DFT results

[mBEEF] CrBi3Se6S2 in C2/m: net magnetic moment μ = 0.17 μB per atom
[PBEsol] Ru2Pt3Ag3 in Pmm2: net magnetic moment μ = 0.33 μB per atom
[LDA] TiLiAu in I4mm, no. 107 (remark: not the ground state): net magnetic moment μ = 0.00 μB per atom
[HSE06] InMnGaCl6 in P312, no. 149, spins alternating (10-11) planes: net magnetic moment μ = 0.00 μB per atom
[PBEsol] CoPt2 in I4/mmm: net magnetic moment μ = 0.86 μB per atom
[PBEsol+SOC] FeAgO4 in I-4: net magnetic moment μ = 0.16 μB per atom
[r2SCAN] Ni3In in P63/mmc, spins alternating (0001) planes: net magnetic moment μ = 0.21 μB per atom
[PBEsol+SOC] FeCo2Sn in P4/mmm, -1.6% biaxial strain in the (001) plane: net magnetic moment μ = 1.25 μB per atom [lab value: FeCo2Sn (Fm-3m): saturation moment per atom 1.295 μB (film, 5 K, magnetometry)]
[PBEsol] Fe4CoSn2 in R-3m: net magnetic moment μ = 1.39 μB per atom
[SCAN+rVV10] Fe2BC3 in Fmm2, no. 42, on the lattice of Ru2BC3: net magnetic moment μ = 0.91 μB per atom
[rSCAN] Nb2Co in P-3m1, no. 164, on the lattice of Nb2Ru: net magnetic moment μ = 0.47 μB per atom
[mBEEF] Sc2MnAlO6 in R3, no. 146: net magnetic moment μ = 0.40 μB per atom
[MS0] V2Hf2O7 in C2/m, no. 12: net magnetic moment μ = 0.36 μB per atom
[TM] RbUO3 in Pm-3m, no. 221: net magnetic moment μ = 0.20 μB per atom
[PBEsol+U] Ce2O2Te in I4/mmm: net magnetic moment μ = 0.40 μB per atom
[r2SCAN] Co3Mo2Al in P4/mmm, no. 123, on the lattice of Ti3Mo2Al: net magnetic moment μ = 0.98 μB per atom
[r²SCAN+rVV10] iron(II,III) sulfide in C2/m, no. 12: net magnetic moment μ = 0.37 μB per atom [lab value: Fe3S4 (Fd-3m): net moment 0.534 μB/atom (at 5 K, from the saturation magnetisation, on a powder of microcrystals)]
[SCAN] Mn2CoAl in F-43m, no. 216, +1.5% biaxial strain in the (110) plane: net magnetic moment μ = 2.00 μB per atom [lab value: unstrained Mn2CoAl (F-43m): saturation moment per atom 0.515 μB (polycrystal, 5 K, SQUID VSM magnetisation)]
[r2SCAN] MnFe3Pt12 in Im-3m, no. 229 (remark: not the ground state): net magnetic moment μ = 1.20 μB per atom
[PBEsol] NiCo6Ge in P-6m2, no. 187: net magnetic moment μ = 1.14 μB per atom
[HSEsol] Mg2RuFeO6 in R3, no. 146, R3 order with 23% unlike pairs (remark: doubtful: the run may have ended in a false, metastable or unconverged electronic or spin state): net magnetic moment μ = 0.30 μB per atom
[MVS] ZrMnZn3Hg in R3m, no. 160, +2.4% uniaxial strain along [0001], other dimensions held: net magnetic moment μ = 0.32 μB per atom
[r2SCAN] RhCo2Cu2Al in Imm2, no. 44: net magnetic moment μ = 0.68 μB per atom
[optB88-vdW] Co2Ni2Cu3 in Imm2, no. 44: net magnetic moment μ = 0.58 μB per atom
[r²SCAN+rVV10] Fe3Co3Cu4 in P3m1, no. 156, on the lattice of Fe3Co3Pd4: net magnetic moment μ = 1.45 μB per atom
[HSE06] NiAlCl6 in C2/m, +3% biaxial strain in the (100) plane: net magnetic moment μ = 0.12 μB per atom
[LDA] FeRhAl2 in P4/mmm, no. 123, on the lattice of FeCoAl2: net magnetic moment μ = 0.06 μB per atom
[HSE06] Sr2HfIrO6 in C2/m, no. 12: net magnetic moment μ = 0.10 μB per atom
[r2SCAN] NiAsO2 in P1, no. 1, spins alternating (110) planes: net magnetic moment μ = 0.00 μB per atom
[MS1] L12 FePd3 in Pm-3m, spins alternating (110) planes: net magnetic moment μ = 0.00 μB per atom [lab value: FePd3 (Pm-3m): saturation moment per atom 1.147 μB (experimental moment per unit cell)]
[MS2] CrPt2Ga in P4/mmm: net magnetic moment μ = 0.00 μB per atom
[r2SCAN] FePdP in P4/nmm, no. 129 (remark: doubtful: two programs disagree under PBEsol): net magnetic moment μ = 0.31 μB per atom